formula & space group & system & method & remark & result & lab value \\
\hline
Ti3Nb2CN4 & R3m & +2% uniaxial strain along [0001], other dimensions held & GGA-PBEsol & - & mean nearest-neighbor separation 2.150 Å; min. N–1NN distance 2.107 Å; distance from N to its farthest first-shell neighbor 2.211 Å & - \\
HfZr$_{2}$SiO$_{8}$ & P-4m2, No. 115 & - & GGA-PBE & - & reciprocal of the direction-averaged inverse hole effective mass 1.517 m_0 & - \\
W$_{3}$Mn$_{3}$Pt$_{2}$ & P-6m2, No. 187 & - & r²SCAN & doubtful: it includes the strain energy of another functional's geometry & E$_{f}$ 0.16 eV/atom & - \\
AsI$_{3}$ & R-3, No. 148 & under 1.5 GPa & rVV10 & - & computed bandgap 1.86 eV & AsI3 (R-3) at ambient pressure: band gap = 2.31 eV (90 K, indirect, optical absorption) \\
HfSiO$_{4}$ & F-43m, No. 216 & - & GGA-PBE & - & cell volume per atom 23.4 Å³/atom & HfSiO4 (I41/amd): volume = 10.73 Å³/atom (diffraction) \\
β-MnO$_{2}$ & - & -1% axial strain in the [001] direction & MACE-MPA-0 (machine-learned potential) & - & cell volume per atom 9.7 Å³/atom & unstrained MnO2 (P42/mnm): volume = 9.30 Å³/atom (diffraction) \\
Pb$_{2}$CrReO$_{6}$ & Fm-3m, No. 225 & - & SevenNet-l3i5 (machine-learned potential) & - & cell volume per atom 12.7 Å³/atom & - \\
AgInMo$_{2}$O$_{8}$ & I-4, No. 82 & under 20 GPa & GGA-PBE & - & electron band mass 0.80 m_0 & - \\
NbMo$_{3}$SSe$_{7}$ & P3m1, No. 156 & - & rev-vdW-DF2 & doubtful: it includes the strain energy of another functional's geometry & E$_{f}$ -0.74 eV/atom & - \\
FeCo$_{3}$ & Cmmm, No. 65 & +0.75% axial strain in the [001] direction & EAM (force field) & - & cell volume per atom 11.2 Å³/atom & - \\
LiBiSe$_{3}$ & R-3c, No. 167 & - & r²SCAN & doubtful: it includes the strain energy of another functional's geometry & E$_{f}$ -0.27 eV/atom & - \\
kesterite Cu$_{2}$ZnSnS$_{4}$ & - & -3% strain along [001], no Poisson relaxation & GGA-PBEsol & - & E(ε) − E(0) 6.150 meV per atom; uniaxial stress (+ tensile, − compressive) -3.271 GPa & - \\
LuZrPtAu$_{3}$ & Cm, No. 8 & under 4 GPa & revPBE & - & N(E$_{F}$) 0.356 states/eV per atom & - \\
CdZnSSe & P3m1, No. 156 & -1.2% axial strain in the [0001] direction & PET-MAD-S 1.6 (machine-learned potential) & - & cell volume per atom 23.9 Å³/atom & - \\
Y$_{2}$MgZrO$_{6}$ & P2$_{1}$/c, No. 14 & - & GGA-PBE & - & E$_{f}$ -3.33 eV/atom & - \\
Al3B5As8 & Pm & - & rev-vdW-DF2 & - & E$_{f}$ 0.12 eV/atom & - \\
Sc2Ge2Te5 & P-3m1 & +1.6% biaxial strain in the (10-10) plane & rev-vdW-DF2 & - & lattice parameter c 17.33 Å; crystallographic density D$_{x}$ 5.513 g/cm3; mean nearest-neighbor separation 2.920 Å; min. Ge–1NN distance 2.969 Å; distance from Ge to its farthest first-shell neighbor 3.011 Å; strain perpendicular to the (10-10) plane -0.772 % & - \\
In$_{2}$MnFeO$_{6}$ & P-6m2, No. 187 & ε$_{biax}$ = +3% in the (0001) plane, all other strains zero & GGA-PBEsol & doubtful & density of states within about 0.2 eV of the Fermi energy 0.141 states/eV per atom; spin polarisation near the Fermi level -10.67 %; E(ε) − E(0) 24.45 meV per atom & - \\
Sb2S3 & - & sheet, -0.75% biaxial strain in its plane & GGA-PBEsol & - & electron band mass 0.20 m_0 & - \\
AuGaTe$_{2}$ & I4/mcm, No. 140 & - & GGA-PBEsol & - & density of states within about 0.4 eV of the Fermi energy 0.292 states/eV per atom & - \\
WMoS4 & - & sheet & revPBE & - & EA 3.88 eV & - \\
Sc2InN3 & P-3m1 & on the lattice of Sc2GaN3 & GGA-PBEsol & without LO-TO splitting & highest phonon wavenumber at q = 0 (without LO–TO splitting) 687 cm-1 & - \\
ZrSeTe & - & two-dimensional structure & HSE & - & computed minimum vertical band gap 1.389 eV & - \\
CuZr & Cm, No. 8 & ε$_{biax}$ = +1% in the (100) plane & GGA-PBE & - & density of states within about 0.2 eV of the Fermi energy 1.055 states/eV per atom & - \\
HgZnSSe & R3m, No. 160 & +2% axial strain in the [0001] direction & GGA-PBEsol & - & unit-cell parameter a 4.047 Å; lattice parameter c 20.35 Å; crystallographic density D$_{x}$ 6.505 g/cm3; mean nearest-neighbor separation 2.414 Å; min. Se–1NN distance 2.475 Å; distance from Se to its farthest first-shell neighbor 2.644 Å & - \\
Al$_{3}$B$_{5}$N$_{8}$ & Pmm2, No. 25 & under 1 GPa & rev-vdW-DF2 & - & distance from B to its farthest first-shell neighbor 1.608 Å; volumetric strain -2.620 % & - \\
Li2Sr6SbAsO12 & R-3 & -0.8% biaxial strain in the (11-20) plane & GGA-PBEsol & - & cell volume per atom 13.2 Å³/atom & - \\
Tl$_{2}$Y$_{2}$S$_{3}$O & Pm, No. 6 & ε$_{biax}$ = +2% in the (001) plane, all other strains zero & GGA-PBEsol & doubtful & electron band mass 0.67 m_0 & - \\
YAlPAs & R3m & - & LDA & without LO-TO splitting & highest phonon wavenumber at q = 0 (without LO–TO splitting) 358 cm-1 & - \\
Cs$_{2}$Ru$_{2}$Fe$_{2}$O$_{7}$ & P-1, No. 2 & - & PBE+U & - & unit-cell parameter a 5.949 Å; cell length b 5.950 Å; lattice parameter c 10.10 Å & - \\
hexagonal La$_{2}$O$_{3}$ & - & ε$_{biax}$ = -2% in the (0001) plane & GGA-PBEsol & without LO-TO splitting & highest phonon wavenumber at q = 0 (without LO–TO splitting) 443 cm-1 & unstrained La2O3 (P-3m1): highest zone-centre phonon = 408 cm⁻¹ (single crystal, Raman spectroscopy) \\
tetragonal zircon BiVO$_{4}$ & I4$_{1}$/amd, No. 141 & +1.2% axial strain in the [110] direction & LDA & - & cell volume per atom 14.1 Å³/atom & unstrained BiVO4 (I41/amd): volume = 14.63 Å³/atom (diffraction) \\